At the PBE level, AlGaN2 (P3m1) shows a shear modulus (Hill average) of 112.1 GPa, a Young's modulus (Hill average) of 279.4 GPa, an elastic constant C11 of 348.9 GPa, an elastic constant C12 of 119.7 GPa and an elastic constant C13 of 86.25 GPa.
At the SevenNet-l3i5 (machine-learned potential) level, Ba₂TaSnO₆ (P4/mmm) shows a shear modulus (Hill average) of 63.94 GPa, a Young's modulus (Hill average) of 161.0 GPa, an elastic constant C11 of 181.0 GPa, an elastic constant C12 of 66.64 GPa, an elastic constant C13 of 66.00 GPa and an elastic constant C33 of 253.7 GPa.
According to PET-OMat-S (machine-learned potential), In₄PAs₂Sb (Amm2) has a shear modulus (Hill average) of 23.60 GPa, a Young's modulus (Hill average) of 60.37 GPa, a Poisson's ratio (Hill average) of 0.279, a Vickers hardness (empirical estimate) of 3.563 GPa, a longitudinal speed of sound in a polycrystal of 3.857 km/s and a transverse speed of sound in a polycrystal of 2.134 km/s.
According to PET-OMat-S (machine-learned potential), zincblende GaN (F-43m) has a shear modulus (Hill average) of 106.0 GPa, a Young's modulus (Hill average) of 261.9 GPa, an energy relative to the wurtzite structure of 3.62 meV/atom, a Poisson's ratio (Hill average) of 0.236, a Vickers hardness (empirical estimate) of 16.00 GPa and a longitudinal speed of sound in a polycrystal of 7.204 km/s. As measured, GaN (F-43m) has a Knoop hardness of 1830 kgf/mm², or 17.95 GPa (zincblende). As measured, GaN (F-43m) has a Young's modulus of 293 GPa (film, Berkovich nanoindentation). As measured, GaN (P63mc) has a shear modulus of 118 GPa and a Poisson's ratio of 0.183 (298 K). As measured, GaN (wurtzite, P63mc) has a longitudinal speed of sound of 8 km/s.
At the PBEsol level, Sn₃N₄ (I-43d) shows a shear modulus (Hill average) of 39.47 GPa, a Young's modulus (Hill average) of 101.0 GPa, an elastic constant C11 of 96.96 GPa, an elastic constant C12 of 65.70 GPa and an elastic constant C44 of 72.01 GPa. Experiment gives Sn3N4 (γ, spinel, Fd-3m) a shear modulus of 64 GPa (nanoindentation).
At the PET-OMat-S (machine-learned potential) level, MnFeCo₃Pt₃ (Pmmm) shows a shear modulus (Hill average) of 113.0 GPa and a Young's modulus (Hill average) of 248.0 GPa.
According to MACE-MPA-0+D3(BJ) (machine-learned potential), ZnPb₃O₄ (P4mm) has a shear modulus (Hill average) of 16.42 GPa, a Young's modulus (Hill average) of 42.78 GPa, an elastic constant C11 of 90.33 GPa, an elastic constant C12 of 79.50 GPa, an elastic constant C13 of 16.31 GPa and an elastic constant C33 of 25.42 GPa.
At the GFN1-xTB (tight binding) level, Al₄SbP₃ (P-43m) shows a shear modulus (Hill average) of 31.15 GPa, a Young's modulus (Hill average) of 81.75 GPa, an elastic constant C11 of 100.5 GPa, an elastic constant C12 of 58.57 GPa, an elastic constant C44 of 40.63 GPa and a Poisson's ratio (Hill average) of 0.312.
According to MACE-MPA-0 (machine-learned potential), BaPd2P2 (I4/mmm) (started as I4/mmm) has a shear modulus (Hill average) of 34.03 GPa, a Young's modulus (Hill average) of 91.47 GPa, an energy relative to the P4/mmm structure of 49.51 meV/atom, a Poisson's ratio (Hill average) of 0.344, a longitudinal speed of sound in a polycrystal of 4.493 km/s and a transverse speed of sound in a polycrystal of 2.191 km/s.
According to WC, face-centered cubic Cu (remark: doubtful) has a shear modulus (Hill average) of 58.74 GPa, a Young's modulus (Hill average) of 158.5 GPa, an elastic constant C11 of 215.8 GPa, an elastic constant C12 of 155.1 GPa, an elastic constant C44 of 91.22 GPa and a Poisson's ratio (Hill average) of 0.349. When it is measured, the shear modulus is 45 GPa (approximate), the Young's modulus is 130 GPa (soft), the C11 is 176.2 GPa (0 K, adiabatic), the C12 is 122 GPa (cubic, 298 K), the C44 is 75.5 GPa and the Poisson's ratio is 0.33 (fcc, approximate).
At the SevenNet-0 (machine-learned potential) level, Li₂ZnSnS₄ (I-4) shows a shear modulus (Hill average) of 16.87 GPa, a Young's modulus (Hill average) of 43.78 GPa, an elastic constant C11 of 47.95 GPa, an elastic constant C12 of 25.78 GPa, an elastic constant C13 of 31.02 GPa and an elastic constant C33 of 54.96 GPa.
According to PET-OMat-S (machine-learned potential), Ru₂IrNi (Pmm2) has a shear modulus (Hill average) of 128.9 GPa, a Young's modulus (Hill average) of 336.0 GPa, a Poisson's ratio (Hill average) of 0.303, a longitudinal speed of sound in a polycrystal of 5.693 km/s, a transverse speed of sound in a polycrystal of 3.025 km/s and an elastic Debye temperature of 424.2 K.
At the PET-OMat-S (machine-learned potential) level, Fe₃Co₈Pd (P2/m) shows a shear modulus (Hill average) of 70.48 GPa and a Young's modulus (Hill average) of 186.0 GPa.
At the rev-vdW-DF2 level, CdBi₄Te₇ (P-3m1) shows a shear modulus (Hill average) of 17.66 GPa, a Young's modulus (Hill average) of 45.14 GPa, an elastic constant C11 of 65.87 GPa, an elastic constant C12 of 24.01 GPa and an elastic constant C13 of 23.69 GPa.
According to PBEsol, wurtzite CdO (P6₃mc) has a shear modulus (Hill average) of 16.27 GPa, a Young's modulus (Hill average) of 46.35 GPa, an elastic constant C11 of 137.1 GPa, an elastic constant C12 of 105.1 GPa, an elastic constant C13 of 90.71 GPa and an elastic constant C33 of 103.7 GPa.
According to PBEsol, RbNaBi₂F₈ (P2/m) has a shear modulus (Hill average) of 21.08 GPa and a Young's modulus (Hill average) of 55.14 GPa.
According to PET-MAD-S 1.6+D3(BJ) (machine-learned potential), Mg2SnGeN4 (Pc) has a shear modulus (Hill average) of 77.08 GPa, a Young's modulus (Hill average) of 195.8 GPa, a Poisson's ratio (Hill average) of 0.270, a longitudinal speed of sound in a polycrystal of 7.120 km/s, a transverse speed of sound in a polycrystal of 3.996 km/s and an elastic Debye temperature of 567.1 K.
At the SevenNet-l3i5+D3(BJ) (machine-learned potential) level, Zr2Se3S (Cm) shows a shear modulus (Hill average) of 20.87 GPa, a Young's modulus (Hill average) of 52.85 GPa and a Poisson's ratio (Hill average) of 0.267.
According to PBE, Bi₂O₂Se (I4/mmm) has a shear modulus (Hill average) of 27.14 GPa, a Young's modulus (Hill average) of 72.69 GPa, an elastic constant C11 of 149.1 GPa, an elastic constant C12 of 64.48 GPa and an elastic constant C13 of 38.10 GPa. As measured, it has a Young's modulus of 59.9 GPa.
At the PET-OMat-S (machine-learned potential) level, wurtzite CuCl shows a shear modulus (Hill average) of 10.73 GPa, a Young's modulus (Hill average) of 30.06 GPa, an elastic constant C11 of 61.74 GPa, an elastic constant C12 of 42.07 GPa, an elastic constant C13 of 43.28 GPa and an elastic constant C33 of 78.27 GPa. When CuCl (F-43m) is measured, the shear modulus is 8.9 GPa and the Young's modulus is 24.8 GPa.
According to MACE-MPA-0 (machine-learned potential), AuAgSc₂ (Fm-3m) has a shear modulus (Hill average) of 36.47 GPa, a Young's modulus (Hill average) of 94.70 GPa, an elastic constant C11 of 112.7 GPa, an elastic constant C12 of 61.09 GPa, an elastic constant C44 of 46.00 GPa and a Poisson's ratio (Hill average) of 0.298.
At the MACE-MPA-0 (machine-learned potential) level, SrPdO₂ (P4/mmm) (keeping the BaPdO₂ lattice) shows a shear modulus (Hill average) of 25.92 GPa, a Young's modulus (Hill average) of 67.14 GPa, an elastic constant C11 of 144.5 GPa, an elastic constant C12 of 84.82 GPa, an elastic constant C13 of -2.03 GPa and an elastic constant C33 of 89.79 GPa.
According to PET-MAD-S 1.6 (machine-learned potential), SrLa (R-3m) has a shear modulus (Hill average) of 8.13 GPa, a Young's modulus (Hill average) of 20.80 GPa, an energy relative to the Cmmm structure of -5.18 meV/atom, a Poisson's ratio (Hill average) of 0.279, a longitudinal speed of sound in a polycrystal of 2.449 km/s and a transverse speed of sound in a polycrystal of 1.355 km/s.
According to PET-OMAD-S+D3(BJ) (machine-learned potential), In₃GaTe₄ (P3m1) has a shear modulus (Hill average) of 15.26 GPa, a Young's modulus (Hill average) of 39.30 GPa, an elastic constant C11 of 56.11 GPa, an elastic constant C12 of 23.46 GPa, an elastic constant C13 of 17.63 GPa and an elastic constant C33 of 49.73 GPa.